DFT results

[r2SCAN+rVV10] KTaSiS5 (P1): total magnetic moment per atom = 0.00 μB/atom
[r²SCAN] LiNbPd2 (Fm-3m): fraction of incident solar radiation absorbed by a flat surface = 42 %, plasmonic quality factor −ε_1/ε_2 at 633 nm = 0.00, reflectance at 633 nm = 52 %, luminous transmittance in daylight (10 nm film) = 24 %, difference in reflectivity between polarization directions at a wavelength of 633 nm = 0 points, ratio of the two largest principal plasma energies (smaller/larger) = 1
[r²SCAN] ordered MnGa0.5Al0.5 (I4/mmm): calculated bandgap energy = 0.00 eV
[r2SCAN+rVV10] Cs2CdSn4 (Imm2): total magnetic moment per atom = 0.00 μB/atom
[r2SCAN+rVV10] Zr2Pt3AgSb3 (Imm2): cell volume per atom = 21.5 Å³/atom
[strained cells' levels (r2SCAN, without spin-orbit coupling)] Mg2GeO4 (Imma), temperature: 300, bands: hse06, carriers: electrons, doping: 19: deformation potential constant E_1 for electrons = 5.3 eV
[r²SCAN] FeRu3 (P63/mmc): RMS Fermi velocity v_F,rms = 4.59 10⁵ m/s
[r²SCAN] PrRuBN (P4/nmm) (remark: 4f moments left out): total magnetic moment per atom = 0.00 μB/atom
[r2SCAN+rVV10] monoclinic GeAs (C2/m): frequency of the softest optical mode at the Brillouin-zone center = 55 cm⁻¹, wavenumber of the highest vibrational mode at the Brillouin zone center with TO–LO splitting = 310 cm⁻¹
[r²SCAN] Ga2GeO5 (C2/m): total magnetic moment per atom = 0.00 μB/atom
[r²SCAN] RaGa2 (P6/mmm): r2SCAN resistivity of a square wire of width 8 nm at 300 K = 115.6 μΩ·cm
[r2SCAN, averaged at 300 K] WTe2 (P-6m2): average effective mass of holes = 0.68 m₀
[r2SCAN+rVV10] Cs2Hg3S4 (Ibam): total magnetic moment per atom = 0.00 μB/atom
[HSE] MgGa2S4 (I-4): calculated smallest direct band-gap energy E_g,dir = 3.91 eV
[r²SCAN] LaRh2P2 (P4/nmm): cell volume per atom = 17.0 Å³/atom
[GGA-PBEsol] CoBe2Si (I4/mmm): total magnetic moment per atom = 0.00 μB/atom
[r²SCAN] Hg3Se2F2 (I213): total magnetic moment per atom = 0.00 μB/atom
[r2SCAN+rVV10] BaRhH (P4/mmm): total magnetic moment per atom = 0.00 μB/atom
[r2SCAN, of the electrons alone, at long wavelengths] BiTeI (P3m1): birefringence = 0.767, RI = 3.236
[r²SCAN] ordered Na0.5Li2.5As (P4/mmm): high-frequency dielectric constant = 7.13, frequency of the softest optical mode at the Brillouin-zone center = 69 cm⁻¹, wavenumber of the highest vibrational mode at the Brillouin zone center with TO–LO splitting = 430 cm⁻¹, mean polar phonon frequency = 89 cm⁻¹
[GGA-PBE] BaSrZn (I4mm): cell volume per atom = 40.4 Å³/atom
[HSE06, on the structure from r2SCAN] KBO2 (R-3c): high-frequency dielectric constant (HSE06) = 2.27
[r2SCAN+rVV10, quasi-harmonic to first order] KAgTe (P4/nmm): mean linear thermal expansion coefficient at 300 K from r2SCAN = 30.1 ×10⁻⁶ K⁻¹, Grüneisen parameter γ at 300 K (r2SCAN+vdW) = 1.84, r2SCAN thermal pressure coefficient at 300 K = 2.50 MPa/K
[evGW0 from r2SCAN] BaSrTi2O6 (Cm): E_g^dir (evGW₀) = 4.68 eV [measured: BaSrTi2O6 (alloy, Pm-3m): smallest direct gap 3.96 eV (film, optical transmittance)]
[r2SCAN with independent particles and r2SCAN's gap, at long wavelengths] HgHfF6 (I4/m), gap: own, wavelength: 589, thickness: 500: static refractive index in the independent-particle approximation = 1.51, long-wavelength birefringence in the independent-particle approximation = 0.000
[r2SCAN+rVV10] YBiTa2O8 (P2): D_calc = 8.62 g/cm^3, decomposition energy (negative if stable) = 17 meV per atom, energy of cohesion = 6.89 eV per atom
[r²SCAN] CaPrCo2O6 (R32) (remark: 4f moments left out): largest site-resolved magnetic moment = 1.59 μ_B, net magnetization = 0.39 T, unsigned degree of spin polarisation at E_F = 52 %, FM stabilisation energy against the most favourable competing order = 7 meV per magnetic atom
[r²SCAN] Ba2AuO3 (C2/m): m_h* along the heaviest direction = 34.86 m₀, energy separation to the next band at the valence band maximum = 0.51 eV, smallest vertical gap to the next band up among states near the conduction band edge = 0.40 eV, smallest separation ΔE_min to the next band for near-edge hole states = 0.26 eV, magnitude of the exchange splitting of the conduction band edge = 0.00 eV, depth of the highest opposite-spin valence state below the valence band maximum = 0.00 eV
[r²SCAN] B2 NiGa (Pm-3m): ρ(300 K) = 10.4 μΩ·cm
[Boltzmann equation in PET-MAD, on a structure that the potential relaxed and DFT didn't] LiScO2 (I41/amd), temperature: 300: average κ_L at 300 K (MLIP, BTE) = 6.57 W/m·K, lattice thermal conductivity (LTC) along the highest-LTC direction, MLFF-based BTE, 300 K = 7.02 W/m·K, lattice thermal conductivity along the least conductive direction at 300 K (BTE, machine-learned potential) = 5.68 W/m·K, κ_L,max/κ_L,min at 300 K (MLIP, BTE) = 1.24, MLIP-BTE average κ_lat at 300 K with no isotope scattering = 6.60 W/m·K, average phonon linewidth-to-frequency ratio at 300 K from the Boltzmann transport equation with a machine-learned interatomic potential = 6.5 %
[r2SCAN+D4] HCN (Imm2): enthalpy of formation = 0.32 eV per atom
[r²SCAN] BaHf(BO3)2 (R-3c): cell volume per atom = 13.0 Å³/atom [measured: BaHf(BO3)2 (R3c): volume 13.00 Å³/atom (295 K, diffraction)]